DFT results

- orthorhombic Ga<sub>3</sub>AlPBi<sub>3</sub> (space group Pmm2): PBEsol average volume per atom 28.5 Å3/atom
- rhombohedral Y<sub>6</sub>WO<sub>12</sub> (space group R-3), -1% uniaxial strain along [0001]: HSE06 average volume per atom 13.4 Å3/atom; vs lab value: unstrained Y6WO12 (R-3): volume = 13.45 Å³/atom (diffraction)
- CrNi6Pb (space group P4/mmm): PBEsol average volume per atom 11.9 Å3/atom
- tetragonal Pd<sub>10</sub>InHgSe<sub>2</sub> (space group I4/mmm), -2% biaxial strain in the (001) plane: PBEsol average volume per atom 15.9 Å3/atom